r2SCAN run on LaCu2Si2 (lanthanum copper silicide) [I4/mmm] finished: V/N = 17 Å^3/atom
PET-OMAD-S (machine-learned potential) run on intermetallic YScCu2 [Fm-3m] finished: V/N = 18 Å^3/atom
r2SCAN run on LiGaAs (lithium gallium arsenide) [P63/mmc] finished: V/N = 17 Å^3/atom
MACE-MPA-0+D3(BJ) (machine-learned potential) run on zinc-blende beryllium selenide [F-43m], at 5 GPa finished: V/N = 16 Å^3/atom
PET-OMat-S (machine-learned potential) run on intermetallic Ta2Mo3 [R-3m] finished: V/N = 17 Å^3/atom
PBEsol run on CdO [Fm-3m], at 8 GPa finished: V/N = 12 Å^3/atom [lab value: CdO (Fm-3m) at ambient pressure: volume 12.95 Å³/atom (diffraction)]
PBE run on LaRu2Si2 (lanthanum ruthenium silicide) [I4/mmm] finished: V/N = 18 Å^3/atom
PBEsol run on SrGe4 (strontium germanide) [I4/mmm] finished: V/N = 22 Å^3/atom
GFN1-xTB (tight binding) run on Al2PAs [R-3m] finished: V/N = 17 Å^3/atom
PBEsol run on GaAlAs2 (gallium aluminum arsenide) [R-3m] finished: V/N = 19 Å^3/atom
r2SCAN run on IrO2 [P42/mnm], -1.5% biaxial strain in the (100) plane finished: V/N = 11 Å^3/atom [lab value: unstrained IrO2 (P42/mnm): volume 10.68 Å³/atom (diffraction)]
PBE run on ScInGaN3 (scandium indium gallium nitride) [P3m1] finished: V/N = 11 Å^3/atom